First-principles data

GGA-PBEsol gives Ti3Pt3Ge2Pb in I-4m2 an average volume per atom of 18 Å³ per atom. HSE06 hybrid DFT predicts that MoTi2Zr in P4/mmm has an average volume per atom of 18 Å³ per atom. rVV10 gives PdPtSe4 in P21/c (+4.5% (001) biaxial strain) an average volume per atom of 23 Å³ per atom. MACE-MPA-0 (machine-learned potential) predicts that ZnCu3Y2 in R-3m has an average volume per atom of 18 Å³ per atom. mBEEF gives ordered Ga0.5Al0.5N in R-3m (under 3 GPa pressure) an average volume per atom of 9 Å³ per atom. r2SCAN meta-GGA gives Ti2Nb2GeSi in P4mm an average volume per atom of 16 Å³ per atom. r²SCAN-L gives TiLuN2 in R-3m an average volume per atom of 11 Å³ per atom. BEEF-vdW gives SnMgSe2 in R-3m an average volume per atom of 25 Å³ per atom. DFT-LDA gives α-lithium boronitride (under 15 GPa pressure) an average volume per atom of 8 Å³ per atom. In the lab, Li3BN2 (P42/mnm) at ambient pressure shows a volume of 9.45 Å³/atom (diffraction). revPBE0 gives Li3RhO4 in Cmmm (+1% biaxial strain in the (010) plane) an average volume per atom of 9 Å³ per atom. GGA-PBEsol gives SnS2 in Pna21 an average volume per atom of 27 Å³ per atom. rMS-RPBEl predicts that InAlZn4Sr2Si2 in C2 has an average volume per atom of 21 Å³ per atom. r2SCAN meta-GGA predicts that FeNaO3 in R-3 has an average volume per atom of 11 Å³ per atom. PET-OMAD-S+D3(BJ) (machine-learned potential) predicts that magnesium diiodide in P63mc has an average volume per atom of 31 Å³ per atom. When MgI2 (P-3m1) is measured, the volume is 34.18 Å³/atom (150 K, diffraction). r2SCAN meta-GGA gives InLuSe2 in R3m an average volume per atom of 28 Å³ per atom. r²SCAN+D4 gives AgKF6 in R-3m an average volume per atom of 15 Å³ per atom. GGA-PBEsol predicts that cinnabar-type CdTe in P3121 has an average volume per atom of 30 Å³ per atom. In the lab, CdTe (F-43m) shows a volume of 34.01 Å³/atom (diffraction). r2SCAN meta-GGA gives SrBa3Br4I4 in I4mm an average volume per atom of 38 Å³ per atom. PET-MAD-S 1.6+D3(BJ) (machine-learned potential) predicts that GaNaSTe in Cc has an average volume per atom of 27 Å³ per atom. r2SCAN meta-GGA predicts that scandium(II) oxide in P63/mmc has an average volume per atom of 11 Å³ per atom. r2SCAN meta-GGA predicts that In2RhLi in Fm-3m has an average volume per atom of 17 Å³ per atom. SCAN gives BeSe in P42/mnm an average volume per atom of 18 Å³ per atom. DFT-LDA gives W2VTi in P4/mmm an average volume per atom of 14 Å³ per atom. r2SCAN meta-GGA gives AlGa2Ni3 in P-3m1 an average volume per atom of 12 Å³ per atom.